[vdW-DF-cx] ordered NaAgCl1.5Br0.5 (space group P4/mmm): volume = 22.1 Å³/atom
[GGA-PBEsol] GaCuC4P4 (space group P-43m): volume = 29.1 Å³/atom
[r²SCAN] ZnSr3N2O (space group P4/mmm): volume = 18.5 Å³/atom
[revTPSS] InTi3 (space group Pm-3m): volume = 17.4 Å³/atom
[BEEF-vdW] MgO (space group P3m1): volume = 12.3 Å³/atom [experiment: MgO (Fm-3m): volume 9.33 Å³/atom (diffraction)]
[rVV10] SnTlBr3 (space group R-3): volume = 38.2 Å³/atom
[r²SCAN+D3(BJ)-ATM] Rh6Lu2YCa3 (space group Cmmm): volume = 19.1 Å³/atom
[vdW-DF-cx] Zn3Ba2 (space group P-3m1): volume = 28.9 Å³/atom
[HSE06+D3(BJ)] AsBi3P2 (space group Cm): volume = 25.8 Å³/atom
[SCAN+rVV10] ScSnSbTe4 (space group R3m), -1% uniaxial strain along [0001]: volume = 31.2 Å³/atom
[r²SCAN+SOC] Zn2La2Ba (space group Cmmm): volume = 33.4 Å³/atom
[BEEF-vdW] Ni2Co2AgNb (space group Imm2): volume = 13.0 Å³/atom
[r²SCAN+D3(BJ)] Sn3S4Se2 (space group Cm): volume = 24.1 Å³/atom
[BEEF-vdW] GaNaAs (space group C2/m): volume = 24.3 Å³/atom
[r²SCAN+rVV10] CoAgCuBr4 (space group I-4), +3% [110] uniaxial strain: volume = 26.6 Å³/atom
[SevenNet-l3i5 (machine-learned potential)] Cd2AgSc (space group Fm-3m), (111) biaxial strain, ε = +1.6%: volume = 20.7 Å³/atom
[AM05] ordered AuAl0.5Ga0.5S2 (space group I-4): volume = 20.6 Å³/atom
[r²SCAN] Li2SiS3 (space group Imm2): volume = 19.2 Å³/atom
[DFT-LDA] MgSe (space group P42/mnm): volume = 27.1 Å³/atom
[PET-MAD-S 1.6 (machine-learned potential)] PbO2 (space group I41/amd): volume = 16.1 Å³/atom [experiment: PbO2 (P42/mnm): volume 13.87 Å³/atom (diffraction)]
[HSE] MgLaNi2P2 (space group P-3m1): volume = 15.8 Å³/atom
[GGA-PBEsol] Sb3GaAlN5 (space group R3m): volume = 14.7 Å³/atom
[r²SCAN] 2H-GaAs, (11-20) biaxial strain, ε = +3%: volume = 23.8 Å³/atom [experiment: unstrained GaAs (F-43m): volume 22.59 Å³/atom (diffraction)]
[MS0] pyrochlore Sc2Si2O7 (space group Fd-3m): volume = 9.2 Å³/atom [experiment: Sc2Si2O7 (C2/m): volume 11.47 Å³/atom (diffraction)]
[PET-MAD-S 1.6 (machine-learned potential)] Ba4H4At3Cl (space group I4mm): volume = 30.6 Å³/atom
[r²SCAN+D3(BJ)-ATM] YAgSe2 (space group P-421m): volume = 24.2 Å³/atom
[HSE] TaTi2Ni6Al3 (space group Immm): volume = 12.7 Å³/atom
[GGA-PBEsol] ZnTe (space group P6422): volume = 25.1 Å³/atom [experiment: ZnTe (F-43m): volume 28.22 Å³/atom (diffraction)]
[GGA-PBEsol] BiAu2LiCl6 (space group R-3): volume = 23.8 Å³/atom
[r²SCAN] WMoIrNi (space group Pmmm): volume = 14.0 Å³/atom
[r²SCAN] CoRhW2 (space group I4/mmm): volume = 13.8 Å³/atom
[GGA-PBEsol] CdTe, under 1 GPa pressure: volume = 33.5 Å³/atom [experiment: CdTe (F-43m) at ambient pressure: volume 34.01 Å³/atom (diffraction)]